Calculated properties

r²SCAN predicts that BaPd(IO3)4 (space group P1) has a V/N of 17 Å^3/atom. Measurements on it find a volume of 16.60 Å³/atom (293 K, diffraction).

r2SCAN+rVV10 gives silver zirconium selenide (AgZr2Se4) (space group P2/m) a V/N of 24 Å^3/atom.

r²SCAN gives vanadium rhenium oxide (V2ReO6) (space group P4_2/mnm) a V/N of 10 Å^3/atom.

r2SCAN+D4 predicts that PCl13 (space group I-4) has a V/N of 30 Å^3/atom.

r2SCAN+U gives LiCr2O4 (space group P4122) a V/N of 10 Å^3/atom.

r2SCAN+D4 predicts that GeH3Br (space group P2_1/c) has a V/N of 18 Å^3/atom.

r²SCAN predicts that platinum tin oxide (PtSn2O6) (space group Pnnm) (no spin) has a V/N of 13 Å^3/atom.

GGA-PBE predicts that TmB2C2 (space group P4/mbm) has a V/N of 10 Å^3/atom. As measured, TmB2C2 (P4/mbm) has a volume of 9.86 Å³/atom (diffraction).

r²SCAN predicts that LiBaBi (space group Pnma) has a V/N of 33 Å^3/atom.

r²SCAN gives lithium cobalt arsenide (LiCoAs) (space group P4/nmm) a V/N of 14 Å^3/atom.

GGA-PBE gives potassium palladium oxide (K2PdO3) (space group C2/m) (no spin) a V/N of 15 Å^3/atom.

r2SCANh gives chalcopyrite GaAs0.5P0.5 a V/N of 21 Å^3/atom.

r2SCAN+U predicts that FeBrCl2 (space group C2/m) has a V/N of 26 Å^3/atom.

HSEsol gives CsLaSiS4 (space group P212121) a V/N of 28 Å^3/atom.

r²SCAN predicts that calcium copper platinum oxide (CaCuPt2O6) (space group Cmmm) has a V/N of 12 Å^3/atom.

r²SCAN gives K3Nb3O6(BO3)2 (space group P-62m) a V/N of 13 Å^3/atom. In experiments on it, the volume is 13.29 Å³/atom (diffraction).

r²SCAN gives uranium ruthenium silicide (URuSi) (space group Pnma) (no spin) a V/N of 17 Å^3/atom.

r²SCAN predicts that Na2LiPb (space group P63/mmc) has a V/N of 28 Å^3/atom.

GGA-PBE gives cobalt palladium nitride (Co3PdN) (space group Pm-3m) a V/N of 11 Å^3/atom.

r2SCAN+U predicts that Tl4Ni7(PO4)6 (space group Cm) has a V/N of 12 Å^3/atom. Experimentally, it has a volume of 12.13 Å³/atom (diffraction).

GGA-PBE predicts that BaB2O3F2 (space group P2_1) has a V/N of 11 Å^3/atom.

r²SCAN predicts that Na2Zn(CO3)2 (space group R-3) has a V/N of 10 Å^3/atom.

r2SCAN+U predicts that magnesium nickel manganese fluoride (Mg2Ni2MnF10) (space group P4_2/mnm) has a V/N of 11 Å^3/atom.

r²SCAN gives potassium platinum antimonide (KPtSb) (space group P-6m2) a V/N of 30 Å^3/atom.

r²SCAN gives gadolinium iridium silicide (GdIrSi) (space group Pnma) a V/N of 18 Å^3/atom.

r²SCAN gives Fe3B2 (space group Immm) a V/N of 9 Å^3/atom.

r²SCAN predicts that the Lu-In-Al compound Lu2InAl2 (space group P4/mbm) has a V/N of 22 Å^3/atom.

r2SCAN+U gives lithium iron oxide (LiFeO2) (space group Pmc2_1) a V/N of 11 Å^3/atom.

r2SCAN+U predicts that rubidium sodium manganese fluoride (Rb2NaMnF6) (space group I4/mmm) has a V/N of 15 Å^3/atom. Measurements on it find a volume of 15.15 Å³/atom (diffraction).

r²SCAN gives Ni2Se3S (space group P2/m) a V/N of 18 Å^3/atom.

r²SCAN predicts that cesium plutonium oxide (Cs2PuO4) (space group I4/mmm) has a V/N of 20 Å^3/atom.

r²SCAN gives barium cerium oxide (BaCeO3) (space group R-3c) (no spin) a V/N of 19 Å^3/atom. In the lab, BaCeO3 (Pnma) shows a volume of 17.02 Å³/atom (298 K, diffraction).